{"compound": "scheelite-type PbWO4", "space_group": "I41/a", "system": "on the r2SCAN structure", "method": "HSE06 hybrid DFT", "calculated least direct gap [eV]": 4.55, "lab value": "band gap = 4.7 eV (thermoluminescence and photocurrent)"}
{"compound": "VYO4", "space_group": "I4_1/amd", "system": "geometry: r2SCAN", "method": "LC-ωPBE", "calculated least direct gap [eV]": 9.96, "lab value": "band gap = 3.8 eV (zircon, single crystal, optical absorption and reflectance)"}
{"compound": "InAgTe2", "space_group": "I-42d", "system": "lattice parameters and atomic positions from r2SCAN+rVV10", "method": "G0W0@r2SCAN", "calculated least direct gap [eV]": 1.05, "lab value": "smallest direct gap = 1.12 eV (300 K, absorption)"}
{"compound": "diamond cubic Si", "space_group": "Fd-3m", "method": "HSE06+D3", "calculated least direct gap [eV]": 3.32, "lab value": "smallest direct gap = 3.4 eV (diamond, approximate)"}
{"compound": "Bi2WO6", "space_group": "Pca21", "method": "B3LYP", "calculated least direct gap [eV]": 4.16}
{"compound": "ZrCuRbS3", "space_group": "Cmcm", "system": "geometry: r2SCAN", "method": "B3LYP", "calculated least direct gap [eV]": 1.89, "lab value": "band gap = 1.44 eV (diffuse reflectance)"}
{"compound": "rock salt BaSe", "space_group": "Fm-3m", "method": "DFT (PBE)", "calculated least direct gap [eV]": 2.23, "lab value": "smallest direct gap = 3.66 eV (NaCl structure, 2 K, at X)"}
{"compound": "Hg3Tl2S4", "space_group": "C2/c", "method": "HSE06 hybrid DFT", "calculated least direct gap [eV]": 2.63}